Ti3AlP4 (P-3m1) | r2SCAN+rVV10 | atomic volume 15.7 A^3/atom
HgNi3O4 (R-3m) | r2SCAN+U | atomic volume 10.3 A^3/atom
V₃W₅Cu₂ (P4/nmm) | DFT (r2SCAN) | atomic volume 14.2 A^3/atom
YP (F-43m) | r2SCAN+rVV10 | atomic volume 30.8 A^3/atom; vs observed: YP (Fm-3m): volume 22.57 Å³/atom (diffraction)
RaFe₂O₃(OH)₂·9H₂O (P1̄) | r2SCAN+U+rVV10 | maximum local magnetic moment 3.70 μ_B | saturation magnetization 0.00 T | energy of the lowest non-ferromagnetic order relative to the ferromagnetic state -232 meV per magnetic atom
Y₂Si (Pmma) | DFT (r2SCAN) (remark: the magnetic order is undecided) | magnetization M 0.03 μ_B/atom
ScHf(CN₂)₂N (P1̄) | r2SCAN+rVV10 | formation energy -1.06 eV per atom
titanium sesquioxide (Ti₂O₃) (Immm) | r2SCAN+U | shear modulus 81 GPa | modulus of elasticity 213 GPa; vs observed: Ti2O3 (R-3c): shear modulus 94.5 GPa
MnGe2 (P4/mmm), no spin | DFT (r2SCAN) | atomic volume 14.6 A^3/atom
BaGa2O4 (Imm2) | DFT (r2SCAN) | magnetization M 0.00 μ_B/atom
Li₂FeN₂ (Ibam) | DFT-PBEsol | magnetization M 0.00 μ_B/atom
BaAgTe₂ (P2₁/c) | DFT (r2SCAN) | formation energy -1.10 eV per atom
Sr₂Fe₃PoO₆ (P4₂/mmc) | DFT (r2SCAN) (remark: the magnetic order is undecided) | maximum local magnetic moment 3.50 μ_B | saturation magnetization 0.00 T | energy of the lowest non-ferromagnetic order relative to the ferromagnetic state -482 meV per magnetic atom
MgNi₃Pd₄ (P4/mmm), double counting: fixed, bands: pbesol, kelvin: 600 | PBEsol+DMFT at 600 K with a fixed double counting | magnetic-ion contribution to the states at the poorer edge of the DMFT gap (0 if there is no gap or a wide band sets it) 0.00 %
TiCo2Be (P4/mmm), (110) surface | DFT (r2SCAN) | electron work function 4.64 eV
InAlSnO₅ (C2/m) | r2SCAN+rVV10 | atomic volume 13.7 A^3/atom
La2PdS5 (I4/mmm) | r2SCAN+rVV10 | mass density 5.33 g/cm3 | formation energy ΔE_cp relative to the most competing phases 321 meV atom⁻¹ | cohesion energy 4.97 eV per atom | density of states at the Fermi level 0.50 per eV per atom
Fe₄CoPd₆Pt₇ (Amm2) | DFT (r2SCAN) | modulus of elasticity 222 GPa
Co₂FeSe₃ (P2₁/m) | r2SCAN+rVV10 | calculated direct band gap 0.40 eV
LiMoO2 (Fd-3m) | derived from the RPA on the spins' coupling (on r2SCAN+U's orbitals) | RPA stabilization energy of the lowest antiferro- or ferrimagnetic order over FM 430 meV per magnetic atom
AgAuSe₂ (P4₂/mmc) | DFT (r2SCAN) | formation energy -0.06 eV per atom
Sc6MnNi (Imm2) | DFT (r2SCAN) | maximum local magnetic moment 3.90 μ_B | saturation magnetization 0.00 T | modulus of the electron spin polarization P(E_F) 0.00 % | energy of the lowest non-ferromagnetic order relative to the ferromagnetic state -12 meV per magnetic atom
NdS2 (P21/c) | r2SCAN+rVV10 | shear modulus 46 GPa | modulus of elasticity 116 GPa
ZnTiN2 (Cc) | DFT (r2SCAN) | shear modulus 62 GPa | modulus of elasticity 166 GPa
CaCr₂Se₄ (Fd3̄m) | r2SCAN+rVV10 | atomic volume 24.0 A^3/atom
Li₂V₃O₅ (P4₁) | r2SCAN+U | mass density 4.50 g/cm3 | formation energy ΔE_cp relative to the most competing phases 41 meV atom⁻¹
K₈MnGa₄Al₃O₁₆(OH)₄ (P1) | DFT (r2SCAN) | atomic volume 14.8 A^3/atom
ZrRh₄Ir (P4/mmm) | the RPA on the bulk modulus (on r2SCAN's orbitals) | RPA bulk modulus 254 GPa
ScGaO2 (P21/m) | DFT (r2SCAN) | magnetization M 0.00 μ_B/atom
VSb₂Se₇ (P1̄) | HSE06+D3 | formation energy -0.33 eV per atom
Li₈Mn₃Sn₄O₁₅ (C2/m) | r2SCAN+U | mass density 5.05 g/cm3 | formation energy ΔE_cp relative to the most competing phases 22 meV atom⁻¹
CuNiF₈ (C2/m) | DFT (r2SCAN) | atomic volume 11.4 A^3/atom